First-principles data

Q: What does r2SCAN+SOC give for a (010)-oriented surface of intermetallic Mg₂Y₃Au₃Zn (Amm2) (d_slab = 6.5 Å)?
A: The calculated band-gap energy is 0.0 eV.

Q: What does HSE06 hybrid DFT give for a (110)-oriented surface of intermetallic Zr₂NbPd (P4/mmm) (d_slab = 7.1 Å)?
A: The calculated band-gap energy is 0.0 eV.

Q: What does HSE06 hybrid DFT give for Rb4Al5In (Imm2)?
A: The calculated band-gap energy is 0.3 eV.

Task: estimate the DFT-LDA result for a (100)-oriented surface of ZrGaSe (zirconium gallium selenide) (P4/nmm) (d_slab = 3.7 Å).
Answer: calculated band-gap energy 0.0 eV

Q: What does DFT (PBEsol) give for a (001)-oriented surface of intermetallic Pd₈AuIn₂ (C2/m) (d_slab = 6.0 Å)?
A: The calculated band-gap energy is 0.0 eV.

Q: What does optB88-vdW give for Ti₂Nb₂C₃N (R3̄m)?
A: The calculated band-gap energy is 0.0 eV.

Task: estimate the HISS result for a (010)-oriented surface of CdHg₂Te₃ (cadmium mercury telluride) (Cc) (d_slab = 6.9 Å).
Answer: calculated band-gap energy 1.9 eV

Task: estimate the GW (G₀W₀@r2SCAN) result for a (010)-oriented surface of monoclinic RuP₄ (d_slab = 11.6 Å).
Answer: calculated band-gap energy 0.8 eV
As measured, bulk RuP4 (r, CdP4 type, P21/c) has a band gap of 0.38 eV (powder, 300 to 500 K, thermal gap, twice the resistivity activation energy, resistivity vs temperature).

Q: What does HSE06 hybrid DFT give for Cs₃RbAu₂P₂ (cesium rubidium gold phosphide) (Pm)?
A: The calculated band-gap energy is 1.4 eV.

Q: What does HSE06 hybrid DFT give for La₆PSb₅ (C2/m)?
A: The calculated band-gap energy is 0.0 eV.

Q: What does DFT (PBEsol) give for a (0001)-oriented surface of intermetallic Co₃Ni₃Cu (P6₃/m) (d_slab = 10.0 Å)?
A: The calculated band-gap energy is 0.0 eV.

Q: What does HSE12s give for a (010)-oriented surface of CaZnAs (calcium zinc arsenide) (C2/m) (d_slab = 10.5 Å)?
A: The calculated band-gap energy is 0.8 eV.

Q: What does N12-SX give for a (010)-oriented surface of CsHSe (P2₁/m) (d_slab = 11.1 Å)?
A: The calculated band-gap energy is 3.5 eV.

Q: What does HISS+SOC give for a (110)-oriented surface of intermetallic LiZrRhSn (F4̄3m) (d_slab = 9.0 Å)?
A: The calculated band-gap energy is 0.3 eV.

Q: What does TASK give for a two-dimensional crystal of ZrSe₂ (zirconium selenide) (P6₃mc) (N = 3 layers)?
A: The calculated band-gap energy is 1.2 eV.
Experimentally, ZrSe2 (P-3m1) has a band gap of 1.1 eV (film, doped, 1 layer, 300 K, ARPES).

Q: What does PBEsol0 give for Ca2GeO4 (Fddd)?
A: The calculated band-gap energy is 6.2 eV.

Q: What does HSE06 hybrid DFT give for intermetallic MnPt₄Co₃Ni (Imm2)?
A: The calculated band-gap energy is 0.0 eV.

Task: estimate the r2SCAN meta-GGA result for a (101̄1)-oriented surface of CoPt₂O₆ (cobalt platinum oxide) (P3̄1m) (d_slab = 12.0 Å).
Answer: calculated band-gap energy 0.0 eV

Task: estimate the DFT (PBEsol) result for intermetallic Sc₃PdNi₂ (P4/mmm).
Answer: calculated band-gap energy 0.0 eV

Q: What does N12-SX give for Zn₂SeTe (I4̄2d)?
A: The calculated band-gap energy is 2.2 eV.
As measured, ZnSe0.5Te0.5 (alloy, F-43m) has a band gap of 2.3 eV.

Task: estimate the rMS-RPBEl result for the (100) surface of MgHf2Ni2 (P4/mbm) (7.2 Å film).
Answer: calculated band-gap energy 0.0 eV

Q: What does r2SCAN meta-GGA give for a (010)-oriented surface of KCl₂ (potassium chloride) (C2/m) (d_slab = 6.5 Å)?
A: The calculated band-gap energy is 2.6 eV.

Q: What does DFT-LDA give for a (110)-oriented surface of In₃Ga₂Te₅ (indium gallium telluride) (I4/mmm) (d_slab = 6.1 Å)?
A: The calculated band-gap energy is 0.0 eV.

Q: What does r2SCAN+D3(BJ) give for UB₂O₆ (C2/c)?
A: The calculated band-gap energy is 2.8 eV.

Q: What does r2SCAN+D3(BJ) give for a sheet of V2Te3 (C2/m) (1 layer)?
A: The calculated band-gap energy is 0.0 eV.

Task: estimate the DFT (PBEsol) result for intermetallic LaSn (Cmcm).
Answer: calculated band-gap energy 0.0 eV

Q: What does BEEF-vdW give for SiTe₂ (C2/c)?
A: The calculated band-gap energy is 0.5 eV.

Task: estimate the HSE06 hybrid DFT result for a (101) film of La2PdGa10 (about 13 Å thick (on the ordered crystal's own axes), with In for the outermost Ga).
Answer: calculated band-gap energy 0.0 eV

Task: estimate the WC result for fluorite-type RaF₂.
Answer: calculated band-gap energy 6.0 eV

Q: What does DFT (PBEsol) give for a (0001)-oriented surface of intermetallic TiCo₃ (P6₃/mmc) (d_slab = 6.2 Å)?
A: The calculated band-gap energy is 0.0 eV.

Task: estimate the M08-SO result for ZnCd₇SeTe₇ (Pmm2).
Answer: calculated band-gap energy 2.5 eV

Task: estimate the LC-ωPBE result for ScAgZrS4 (Imma).
Answer: calculated band-gap energy 6.0 eV